tetragonal In₃NAs₂ in I4̄m2, tetragonal; PET-OMat-S (machine-learned potential); polycrystalline shear modulus in the Voigt-Reuss-Hill approximation: 28.45 GPa; VRH Young's modulus: 74.05 GPa; C11: 112.7 GPa; C12: 29.02 GPa; C13: 49.03 GPa; C33: 81.19 GPa
wurtzite CdS in P63mc; GW (G0W0@PBE); calculated direct gap Eg,dir: 1.803 eV [experimental value: band gap = 2.42 eV]
orthorhombic RhRu₂ in Cmcm, orthorhombic, -2.4% uniaxial strain along [100], other dimensions held; r²SCAN; average DOS within approximately ±0.2 eV of the Fermi level: 0.819 states/eV per atom; energy difference ΔE with respect to the unstrained lattice: 15.39 meV atom⁻¹; σ (uniaxial, tension positive): -15.27 GPa
tetragonal BaFCl in P4/nmm, tetragonal; PBEsol; V/N: 22.5 Å3/atom [experimental value: volume = 23.56 Å³/atom (diffraction)]
rhombohedral Ir₃RuO₈ in R3̄, rhombohedral, +3% biaxial strain in the (11-20) plane, other dimensions held; PBE (remark: doubtful); average DOS within approximately ±0.4 eV of the Fermi level: 0.646 states/eV per atom
P, sheet, -0.8% biaxial strain in its plane; vdW-DF-C09; energy difference ΔE with respect to the unstrained lattice: 1.457 meV atom⁻¹; mean in-plane 2D stress (positive = tensile): -0.749 N/m
monoclinic Mo₂TaSc in P2/m, monoclinic, -2% biaxial strain in the (001) plane; PET-OMAD-S (machine-learned potential); V/N: 16.5 Å3/atom
hexagonal AlInO₃ in P6₃/mmc, hexagonal; r2SCANh; calculated E_gap: 3.61 eV
monoclinic Si₄GeSn₃ in P2, monoclinic; LDA; polycrystalline shear wave velocity: 3.092 km s⁻¹; Debye temperature ΘD from the average sound velocity: 352.1 K
MoWS₄, 2D slab; rev-vdW-DF2 (remark: without LO-TO splitting); maximum zone-center phonon frequency (no LO-TO splitting): 450 cm⁻¹
HfSn2GeO8 in Cmm2, +3% uniaxial strain along [100]; PBEsol; calculated direct gap Eg,dir: 1.815 eV
trigonal GeBrI in P3m1, trigonal; optB88-vdW; calculated direct gap Eg,dir: 2.184 eV
tetragonal AlBN₂ in P4̄m2, tetragonal, +1% biaxial strain in the (110) plane; PBEsol; average electron effective mass: 0.42 m0
tetragonal Al₄P₃As in I4̄2m, tetragonal, -0.5% biaxial strain in the (001) plane; PBEsol; reciprocal of the direction-averaged inverse hole effective mass: 0.327 m0; energy difference ΔE with respect to the unstrained lattice: 0.426 meV atom⁻¹; mean in-plane stress σ∥ (positive = tensile): -0.613 GPa
MgS in P63mc; HSE06@PBE; calculated E_gap: 4.38 eV
hexagonal Al₃NiLa₈ in P6₃mc, hexagonal; PBE; lattice constant a: 10.83 Å; c-axis length: 6.974 Å